DFT results

Within B3LYP, triphylite (FeLiPO4) (using the r2SCAN+U-optimized structure) is found to have a computed band gap of 4.06 eV.
Experimentally, SbO2 (Pna21) has a volume of 12.81 Å³/atom (diffraction). SbO2 (Pna2_1, No. 33) was studied in DFT-PBE, where its atomic volume equals 13.6 Å3/atom.
Experimentally, InAgSe2 (I-42d) has a = 6.102, c = 11.69 Å (chalcopyrite, 298 K). chalcopyrite InAgSe2 (I-42d, No. 122) was studied in LAK, where its unit-cell edge length a equals 6.289 Å and its lattice constant c equals 12.054 Å.
Within RPBE, MnGeP2 (I-42d) is found to have a formation enthalpy of -0.14 eV atom⁻¹.